Computed values

| compound | space group | system | functional | remark | result | measured |
|---|---|---|---|---|---|---|
| β-InSe | P63/mmc | - | PBE+D3(BJ) | - | lowest zone-centre optic mode frequency (negative when imaginary) 10.52 1/cm | - |
| orthorhombic VNbTi<sub>2</sub>O<sub>8</sub> | Immm | (010)-plane biaxial strain: -0.8% | PBE | - | theoretical bandgap 0.00 eV | - |
| ZrTi2N3 | P-3m1 | -1.5% biaxial strain in the (0001) plane | PET-MAD-S 1.6 (machine-learned potential) | - | average volume per atom 10.2 A^3/atom | - |
| orthorhombic CoRhFe<sub>2</sub> | Cmcm | (001)-plane biaxial strain: +1.5% | PBE | - | total magnetic moment per atom 2.15 μB/atom | - |
| tetragonal Sn<sub>4</sub>Ag<sub>4</sub>LaGd | P4mm | (110)-plane biaxial strain: +1% | PBEsol | - | lattice parameter a 4.465 Å; unit cell dimension c 11.88 Å; mass per unit volume 8.431 g/cm³; average distance from each atom to its closest neighbor 2.829 Å; smallest first-neighbour distance of silver 2.611 Å; longest Ag–neighbour distance in the first coordination sphere 2.818 Å | - |
| GaInN2 | R-3m | - | PBEsol | doubtful | direction-averaged optical dielectric constant 9.659; isotropically averaged refractive index n(λ → ∞) 3.108 | - |
| orthorhombic VInO<sub>2</sub>S<sub>2</sub> | Cmmm | - | PET-MAD-S 1.6 (machine-learned potential) | - | average volume per atom 15.2 A^3/atom | - |
| trigonal Ge<sub>2</sub>S<sub>3</sub>Se | P3m1 | - | r2SCAN+D3(BJ) | - | E<sub>f</sub> -0.29 eV atom⁻¹ | - |
| tetragonal CoAuLaGe<sub>2</sub> | I-4m2 | - | LDA | doubtful: it includes the strain energy of another functional's geometry | E<sub>f</sub> -0.53 eV atom⁻¹ | - |
| wurtzite BeTe | - | - | MACE-MPA-0+D3(BJ) (machine-learned potential) | - | average volume per atom 22.5 A^3/atom | - |
| anti-CdI2-type Ag<sub>2</sub>O | - | (0001)-plane biaxial strain: +4.5% | PBEsol | without LO-TO splitting | maximum zone-center phonon frequency (no LO-TO splitting) 309 1/cm | unstrained Ag2O (Pn-3m): highest zone-centre phonon = 540 cm⁻¹ (powder, 300 K, far-infrared absorption) |
| trigonal In<sub>4</sub>Se<sub>3</sub>S | P3m1 | - | PET-MAD-S 1.6+D3(BJ) (machine-learned potential) | - | E<sub>f</sub> -0.69 eV atom⁻¹ | - |
| orthorhombic Al<sub>3</sub>Sc<sub>2</sub>GaN<sub>6</sub> | Amm2 | - | PBEsol | - | E<sub>f</sub> -1.32 eV atom⁻¹ | - |
| SiS2 | P3221 | - | MACE-MPA-0 (machine-learned potential) | - | C<sub>44</sub> 27.80 GPa; Poisson's ratio (Voigt–Reuss–Hill average) 0.247; v<sub>L</sub> (polycrystal) 5.125 km/s; aggregate shear-wave velocity V<sub>S</sub> 2.971 km/s; Debye temperature derived from elastic moduli 347.4 K | - |
| orthorhombic NiCoSi<sub>2</sub> | Pmn2<sub>1</sub> | constrained to the CoNiGe<sub>2</sub> lattice | PBEsol | - | theoretical bandgap 0.00 eV | - |
| orthorhombic Al<sub>5</sub>GaAs<sub>6</sub> | Pmm2 | - | r2SCAN | - | average volume per atom 22.9 A^3/atom | - |